Calculated properties

When Ta2Mo2Co11Ni in Amm2, orthorhombic (-1.5% biaxial strain in the (001) plane) is calculated with PBE, the density of states within about 0.4 eV of the Fermi level is 0.887 states/eV per atom, the spin polarisation near the Fermi level is -4.60 % and the largest spin moment on one atom is 0.234 μB.
We ran LDA on Pd8In2Se in P4/mmm, tetragonal and found that its density of states within about 0.4 eV of the Fermi level is 0.355 states/eV per atom.
When PdAu4Cu3Sn4 in C2/m, monoclinic is calculated with WC, the density of states within about 0.4 eV of the Fermi level is 0.352 states/eV per atom.
When Ti3Nb3Al2C4 in P3m1, trigonal (+1.5% biaxial strain in the (0001) plane) is calculated with LDA, the density of states within about 0.4 eV of the Fermi level is 0.329 states/eV per atom.
We ran PBE on Cs2LaTa2O8 in P4/mmm, tetragonal (-0.8% uniaxial strain along [100]) (remark: doubtful: the average over energy may be far from the value at the Fermi level itself, and can even change the other way) and found that its density of states within about 0.4 eV of the Fermi level is 0.379 states/eV per atom.
When Nb2W2SSe7 in P3m1, trigonal is calculated with r²SCAN+D3(BJ)-ATM, the density of states within about 0.4 eV of the Fermi level is 0.364 states/eV per atom.
When TiIr3O8 in C2/m (at 5 GPa) is calculated with LAK, the density of states within about 0.4 eV of the Fermi level is 0.395 states/eV per atom.
We ran r2SCAN on W3Ti4MoSi8 in Pm, monoclinic (+0.8% biaxial strain in the (010) plane) and found that its density of states within about 0.4 eV of the Fermi level is 0.595 states/eV per atom, its energy relative to the unstrained cell is 1.638 meV/atom and its mean in-plane stress, positive in tension is 2.155 GPa.
When C14 TaMn2 is calculated with PBEsol, the density of states within about 0.4 eV of the Fermi level is 1.418 states/eV per atom and the spin polarisation near the Fermi level is 0.08 %.
When PVO4 in Cmmm (+2.4% biaxial strain in the (001) plane) is calculated with PBEsol, the density of states within about 0.4 eV of the Fermi level is 0.384 states/eV per atom, the largest spin moment on one atom is 1.029 μB, the energy relative to the unstrained cell is 15.66 meV/atom and the mean in-plane stress, positive in tension is 11.48 GPa. Measurements on unstrained PVO4 (Cmcm) find an ordered moment of 0.8 μB (for V, 2 K, neutron powder diffraction).
We ran optB86b-vdW on NbW2MoS8 in Pmm2 (on the lattice of NbW2MoSe8) and found that its density of states within about 0.4 eV of the Fermi level is 0.226 states/eV per atom.
When TaWB4 in P-6m2 is calculated with WC, the density of states within about 0.4 eV of the Fermi level is 0.229 states/eV per atom.